Cu3Au-type PtCu$_3$ by DFT (LDA) => E$_f$ -0.12 eV per atom; vs experimental value: formation enthalpy -43.2 kJ/mol
ordered GdNiGe$_{0.5}$Si$_{0.5}$ (P-6m2) by DFT-HSE06 (remark: doubtful: it includes the strain energy of another functional's geometry) => E$_f$ -0.73 eV per atom
In1 Sb1 Se3 (P2$_1$/m) by PET-OMAD-S (machine-learned potential) => E$_f$ -0.37 eV per atom
Co1 Ga5 La1 Ni1 (Imm2) by WC (remark: doubtful: it includes the strain energy of another functional's geometry) => E$_f$ -0.53 eV per atom
ordered Mg$_{0.5}$Cd$_{0.25}$Zn$_{0.25}$S (R3m) by DFT-PBEsol => E$_f$ -1.06 eV per atom
Ta2VSi2Ge (Cmmm) by DFT-HSE06 (remark: doubtful: it includes the strain energy of another functional's geometry) => E$_f$ -0.23 eV per atom
Hf3In (Pm-3n) by DFT-HSE06 => E$_f$ -0.11 eV per atom
MgCd2ZnTe4 (R3m) by SevenNet-0 (machine-learned potential) => E$_f$ -0.58 eV per atom
HgCd2ZnTe4 (I-4) by DFT (LDA) => E$_f$ -0.31 eV per atom
N3 Ta1 W2 (R32) by optB88-vdW => E$_f$ -0.63 eV per atom
Ag1 Bi1 Cu1 (I4mm) by PET-OMAD-S (machine-learned potential) => E$_f$ 0.20 eV per atom
Zr3HfCu2 (P4/mmm) by optPBE-vdW => E$_f$ -0.11 eV per atom
In1 Na2 O4 Y1 (P2/m) by DFT-HSE06 => E$_f$ -2.26 eV per atom
Al1 In5 N6 (P31m) by revTPSS (remark: doubtful: it includes the strain energy of another functional's geometry) => E$_f$ -0.13 eV per atom
Al8 Ni1 Pt3 (Pm-3m) by DFT-r2SCAN => E$_f$ -0.84 eV per atom
I2 K1 Tl1 (R3m) by r2SCAN+SOC => E$_f$ -1.27 eV per atom
ordered Ba$_{0.5}$Sr$_{0.5}$Mg$_2$InGa (Amm2) by PET-OMat-S (machine-learned potential) => E$_f$ -0.31 eV per atom
Al2 La1 Sc1 (Fm-3m) by DFT-HSE06 (remark: doubtful: it includes the strain energy of another functional's geometry) => E$_f$ -0.42 eV per atom
ordered Sn$_{0.5}$Ge$_{0.2}$Si$_{0.3}$ (Imm2) by rev-vdW-DF2 (remark: doubtful: it includes the strain energy of another functional's geometry) => E$_f$ 0.13 eV per atom
Al3 Cd3 O2 S1 Sb3 (Cm) by DFT-HSE06 => E$_f$ -0.70 eV per atom
O2 S1 Zn3 (Pm) by DFT-HSE06 => E$_f$ -1.24 eV per atom
Mo2 Ta1 (Fd-3m) by DFT-HSE06 => E$_f$ 0.02 eV per atom
AgHg2BTe4 (I-4) by PET-OMat-S (machine-learned potential) => E$_f$ 0.01 eV per atom
Ta2Ti2VN5 (P-6m2) by DFT-HSE06 (remark: doubtful: it includes the strain energy of another functional's geometry) => E$_f$ -1.33 eV per atom
ordered In$_{0.5}$Ga$_{0.5}$MoO$_4$ (P-3m1) by DFT (LDA) (remark: doubtful: it includes the strain energy of another functional's geometry) => E$_f$ -2.08 eV per atom
Fe2 Ni1 W1 (P4/mmm) by optB88-vdW => E$_f$ -0.01 eV per atom
gallium niobate (C2/m) by DFT-PBEsol => E$_f$ -2.40 eV per atom
Mo2 Ru1 (I4/mmm) by DFT-HSE06 => E$_f$ 0.22 eV per atom
Cl2 Nb1 S2 (C2/m) by rVV10 => E$_f$ -1.22 eV per atom
Hf1 Pt2 S10 Ta2 (C2/m) by HSE06+D3(BJ) => E$_f$ -1.02 eV per atom
MgZn4Se2Te3 (R3m) by rev-vdW-DF2 (remark: doubtful: it includes the strain energy of another functional's geometry) => E$_f$ -0.60 eV per atom
Mg2VO4 (C2/m) by DFT-HSE06 => E$_f$ -2.65 eV per atom